| Crystal | Space group | expt. | Functional | Result |
|---|---|---|---|---|
| MnGa2O4 | Fd-3m | - | r²SCAN+U | highest zone-centre vibrational wavenumber excluding the longitudinal-optical (LO) shift 705 1/cm; relative contribution of the strongest band to the total infrared intensity 61 %; band strength A of the most intense infrared absorption 2667 km/mol per formula unit; volume-normalized sum of all IR mode intensities 58.05 km/mol per Å³; frequency of the most intense IR-active mode 386 1/cm |
| zirconium(IV) oxide (ZrO₂) | Pbca, orthorhombic | ZrO2 (monoclinic, P21/c): highest zone-centre phonon = 753 cm⁻¹ (powder, Raman spectroscopy) | r2SCAN meta-GGA | highest zone-centre vibrational wavenumber excluding the longitudinal-optical (LO) shift 791 1/cm; dS/dΩ of the strongest Raman line within 120–400 cm⁻¹ 58.4 10⁻⁹ per cm and steradian; area of the most intense Raman band in the 120–400 cm⁻¹ range as a percentage of the full-spectrum area 6 %; Raman efficiency summed over all non-longitudinal modes between 120 and 400 cm⁻¹ 378.5 10⁻⁹ per cm and steradian |
| BaCu₃Te₃ | P6₃/m, hexagonal | - | r²SCAN+rVV10 | highest zone-centre vibrational wavenumber excluding the longitudinal-optical (LO) shift 175 1/cm; wavenumber of the softest optical phonon 41 1/cm; vibrational frequency of barium moving in phase with its own copies 94 1/cm |
| zirconium selenite (Zr(SeO₃)₂) | R-3, rhombohedral | - | r²SCAN+rVV10 | highest zone-centre vibrational wavenumber excluding the longitudinal-optical (LO) shift 934 1/cm; dominant Raman peak position (120–400 cm⁻¹ window) 298 1/cm; dS/dΩ of the strongest Raman line within 120–400 cm⁻¹ 228.3 10⁻⁹ per cm and steradian; area of the most intense Raman band in the 120–400 cm⁻¹ range as a percentage of the full-spectrum area 18 %; Raman efficiency summed over all non-longitudinal modes between 120 and 400 cm⁻¹ 474.4 10⁻⁹ per cm and steradian |